DFT results

Rb3MgNi2F9 (P-3m1) / r2SCAN+U / average volume per atom: 13.5 Å3/atom
Ti₅In₄Al intermetallic (P4/mmm) / r2SCAN / average volume per atom: 18.5 Å3/atom
N1 P2 S3 Y6 (C2/m) / r2SCAN / average volume per atom: 20.7 Å3/atom
Ag₅AuTe₄ (silver gold telluride) (C2/m) / r2SCAN+rVV10 / average volume per atom: 25.9 Å3/atom
Cs₃Pu₂Br₉ (cesium plutonium bromide) (P-3m1) / r2SCAN+rVV10 / average volume per atom: 38.0 Å3/atom
Ra₄VN₄ (radium vanadium nitride) (P-1) / r2SCAN+rVV10 / average volume per atom: 24.2 Å3/atom
Ba1 Er4 O17 Si5 (P2₁/m) / r2SCAN / average volume per atom: 13.1 Å3/atom
FrNiO2 (C2/m) / r2SCAN+U / average volume per atom: 23.0 Å3/atom
U₃Ni₄P₄ (uranium nickel phosphide) (Immm) / r2SCAN / average volume per atom: 15.8 Å3/atom
Hf4FeNi (I422) / r2SCAN / average volume per atom: 18.0 Å3/atom
NiCoSe6 (P-1) / r2SCAN / average volume per atom: 19.8 Å3/atom
Sr4YMg5 (P4/mmm) / r2SCAN / average volume per atom: 34.8 Å3/atom
indium(II) selenide (C2/m) / r2SCAN+rVV10 / average volume per atom: 29.8 Å3/atom
Y₃Pd₂Ga₄ intermetallic (C2/m) / r2SCAN / average volume per atom: 20.4 Å3/atom
Y₂NiSn₄ intermetallic (Amm2) / r2SCAN / average volume per atom: 23.9 Å3/atom
B6 O12 S1 Zn4 (I-43m) / r2SCAN / average volume per atom: 9.6 Å3/atom; vs measured: volume = 9.67 Å³/atom (100 K, diffraction)
Ba₃In₂MoO₉ (barium indium molybdenum oxide) (P-3m1) / r2SCAN / average volume per atom: 14.4 Å3/atom
Fr2Cu2TiS4 (P42/mcm) / r2SCAN+rVV10 / average volume per atom: 24.9 Å3/atom
CeIrH₄ (cerium iridium hydride) (C2/c) / r2SCAN / average volume per atom: 10.8 Å3/atom
Ba₂Fe₃B₅ (barium iron boride) (C2) / r2SCAN / average volume per atom: 14.2 Å3/atom
Sr₂Ag₃Zn₅ intermetallic (Ibam) / r2SCAN / average volume per atom: 21.2 Å3/atom
Ba2 N3 P1 (Cmce) / r2SCAN / average volume per atom: 16.7 Å3/atom
Ba1 K2 O7 P2 (R32) / r2SCAN / average volume per atom: 17.5 Å3/atom
Co₂Nb₄MoSe₁₂ (cobalt niobium molybdenum selenide) (C2/m) / r2SCAN+rVV10 / average volume per atom: 21.4 Å3/atom
fcc yttrium (Fm-3m) / r2SCAN / average volume per atom: 33.2 Å3/atom; vs measured: Y (P63/mmc): volume = 33.79 Å³/atom (diffraction)
CuTcO4Br (C2/m) / r2SCAN+U / average volume per atom: 17.2 Å3/atom
KHg₂F₈ (potassium mercury fluoride) (C2/m) / r2SCAN+rVV10 / average volume per atom: 16.8 Å3/atom
C₆H₆CdN₁₀O₂S (P-1) / r2SCAN+rVV10 / average volume per atom: 11.9 Å3/atom; vs measured: volume = 12.39 Å³/atom (293 K, diffraction)
C₁₄H₁₅ClN₂ (P2₁) / r2SCAN+rVV10 / average volume per atom: 9.7 Å3/atom
Ba2 F2 Mn1 S3 (Pnma) / r2SCAN / average volume per atom: 22.7 Å3/atom
BaLaGaO₄ (barium lanthanum gallium oxide) (P2₁/m) / r2SCAN / average volume per atom: 17.1 Å3/atom; vs measured: BaLaGaO4 (P212121): volume = 15.42 Å³/atom (diffraction)
Al2 As1 S4 (P4/nnc) / r2SCAN / average volume per atom: 22.4 Å3/atom